DFT results

Task: estimate the LDA result for Ba$_2$ZrTiO$_6$ [Fm-3m, #225].
Answer: density 6.410 g cm⁻³, nearest-neighbor distance averaged over all atoms 2.152 Å, lattice constant a 8.083 Å and average Ba-site bond length (8 nearest neighbors) 2.859 Å

Q: What does PBEsol give for InAlNSb [Pmm2]?
A: The density is 5.579 g cm⁻³, the nearest-neighbor distance averaged over all atoms is 2.182 Å, the lattice constant a is 3.182 Å, the b lattice parameter is 4.302 Å, the length of lattice vector c is 6.035 Å and the average In-site bond length (2 nearest neighbors) is 2.298 Å.

Task: estimate the rev-vdW-DF2 result for Ge2V2Te5 [P-3m1].
Answer: density 6.340 g cm⁻³, nearest-neighbor distance averaged over all atoms 2.822 Å, lattice constant a 4.036 Å, length of lattice vector c 16.44 Å and average V-site bond length (6 nearest neighbors) 2.796 Å

Q: What does PBEsol give for TaW2 [P-3m1]?
A: The density is 18.71 g cm⁻³, the nearest-neighbor distance averaged over all atoms is 2.754 Å, the lattice constant a is 4.507 Å, the length of lattice vector c is 2.768 Å and the average Ta-site bond length (8 nearest neighbors) is 2.768 Å.

Task: estimate the PBEsol result for EuSrNF [R3m].
Answer: density 6.465 g cm⁻³, nearest-neighbor distance averaged over all atoms 2.525 Å, lattice constant a 3.646 Å, length of lattice vector c 18.25 Å and average Eu-site bond length (3 nearest neighbors) 2.442 Å

Task: estimate the PBEsol result for rock salt SiC [Fm-3m, #225].
Answer: density 4.026 g cm⁻³, nearest-neighbor distance averaged over all atoms 2.022 Å, lattice constant a 4.044 Å and closest interatomic contact involving silicon 2.022 Å
In the lab, SiC (4-layer polytype, P63mc) shows a density of 3.2 g/cm³ (ceramic, sintered, mixed 4H/6H, powder with 1.69 wt% O).

Task: estimate the PBE result for Ca$_3$HgCu$_2$O$_6$ [P2/m, #10].
Answer: density 5.719 g cm⁻³, nearest-neighbor distance averaged over all atoms 2.073 Å, lattice constant a 5.114 Å, b lattice parameter 4.058 Å, length of lattice vector c 7.641 Å and lattice angle β of the conventional cell 95.12 °

Task: estimate the PBE result for Ga$_3$AlP$_4$ [P3m1, #156].
Answer: density 3.584 g cm⁻³, nearest-neighbor distance averaged over all atoms 2.381 Å, lattice constant a 3.882 Å, length of lattice vector c 12.78 Å and average P-site bond length (4 nearest neighbors) 2.384 Å

Q: What does PBE give for cubic KBH$_4$ [F-43m, #216] (+2% axial strain in the [110] direction)?
A: The density is 1.176 g cm⁻³, the nearest-neighbor distance averaged over all atoms is 1.495 Å, the minimum first-shell distance around B is 1.230 Å, the maximum distance from B to its first-shell neighbors is 1.231 Å and the avg. transverse strain ε$_T$ is -0.506 %.
Experiment gives unstrained KBH4 (cubic, F-43m) a density of 1.178 g/cm³.

Task: estimate the r2SCAN result for Al6O [R-3m].
Answer: density 1.966 g cm⁻³, nearest-neighbor distance averaged over all atoms 2.120 Å, lattice constant a 7.373 Å, length of lattice vector c 19.14 Å and mean first-shell distance at the Al site 2.539 Å

Task: estimate the PBE+D3(BJ) result for HfMoSe4 [P2/m, monoclinic].
Answer: density 7.721 g cm⁻³, nearest-neighbor distance averaged over all atoms 2.583 Å, lattice constant a 6.026 Å, b lattice parameter 3.472 Å, length of lattice vector c 6.068 Å and lattice angle β of the conventional cell 90.12 °

Q: What does PBE give for rutile ZnF$_2$?
A: The density is 4.699 g cm⁻³, the lattice constant a is 4.794 Å, the length of lattice vector c is 3.179 Å and the average Zn-site bond length (6 nearest neighbors) is 2.068 Å.
In the lab, it shows a density of 4.9 g/cm³ (tetragonal) and a = 4.703, c = 3.134 Å (rutile).

Task: estimate the PBE result for B2 ScRu (biaxial ε$_∥$ = +1.5%, (001) plane).
Answer: density 7.172 g cm⁻³, nearest-neighbor distance averaged over all atoms 2.801 Å, minimum first-shell distance around Ru 2.801 Å, maximum distance from Ru to its first-shell neighbors 2.801 Å and strain along the (001) plane normal -1.082 %
When unstrained ScRu (B2, Pm-3m) is measured, the density is 7.4 g/cm³.

Q: What does PBEsol give for NaAgO [I4/mmm, #139] (initial space group I-4m2)?
A: The density is 4.801 g cm⁻³, the nearest-neighbor distance averaged over all atoms is 2.141 Å, the lattice constant a is 9.360 Å, the length of lattice vector c is 4.638 Å and the closest interatomic contact involving silver is 2.044 Å.
In the lab, it shows a = 9.52, c = 4.617 Å (diffraction).

Task: estimate the PBE+D3(BJ) result for WTaS$_4$ [P-6m2, #187].
Answer: density 7.542 g cm⁻³, nearest-neighbor distance averaged over all atoms 2.437 Å, lattice constant a 3.228 Å, length of lattice vector c 12.03 Å and average Ta-site bond length (6 nearest neighbors) 2.452 Å

Q: What does PBE give for MnPb [P2$_1$3, #198] (remark: not the ground state)?
A: The density is 10.06 g cm⁻³, the nearest-neighbor distance averaged over all atoms is 2.920 Å, the lattice constant a is 5.573 Å and the average Pb-site bond length (13 nearest neighbors) is 3.202 Å.